Computed values

PBE gives B2 IrAl [Pm-3m] a volume per atom of 13.7 Å^3/atom. r2SCAN predicts that niobium rhodium antimonide (NbRhSb) [Pnma] has a volume per atom of 17.8 Å^3/atom. r2SCAN+rVV10 gives copper zirconium telluride (CuZrTe2) [Pm] a volume per atom of 25.1 Å^3/atom. PBE predicts that Al has a volume per atom of 16.5 Å^3/atom. In experiments on Al (Fm-3m), the volume is 16.41 Å³/atom (diffraction). r2SCAN predicts that cesium beryllium fluoride (Cs3BeF5) [I4/mcm] has a volume per atom of 20.5 Å^3/atom. PBE predicts that ruthenium boride (RuB) [P6_3/mmc] has a volume per atom of 10.2 Å^3/atom. HSE06+D3 predicts that PbHg3Si2F18 [P-3] has a volume per atom of 13.7 Å^3/atom. r2SCAN+U predicts that sodium barium molybdenum oxide (NaBa2MoO6) [Fm-3m] has a volume per atom of 14.6 Å^3/atom. vdW-DF3-opt2 gives KAs4O6Cl [Fmm2] a volume per atom of 22.0 Å^3/atom. In experiments on KAs4O6Cl (P6/mmm), the volume is 17.68 Å³/atom (diffraction). r2SCAN+rVV10 gives K3Ir4Ge4 [I-43m] a volume per atom of 20.6 Å^3/atom. r2SCAN predicts that the Ir-Ga-Bi compound Ir5Ga4Bi [P4/mmm] (no spin) has a volume per atom of 15.2 Å^3/atom. PBE gives L12 CuAu3 a volume per atom of 16.6 Å^3/atom. Measurements on CuAu3 (Pm-3m) find a volume of 15.58 Å³/atom (diffraction). r2SCAN gives rhodium thallium antimonide (Rh6TlSb4) [P-6m2] a volume per atom of 18.3 Å^3/atom. r2SCAN+rVV10 predicts that anosovite-type Ta3N5 has a volume per atom of 12.7 Å^3/atom. Experimentally, it has a volume of 12.73 Å³/atom (diffraction). r2SCAN predicts that gallium aluminum phosphide (Ga3Al2P5) [Cmc2_1] has a volume per atom of 20.4 Å^3/atom. r2SCAN+rVV10 gives hafnium tungsten arsenide (HfWAs4) [Cm] a volume per atom of 18.1 Å^3/atom.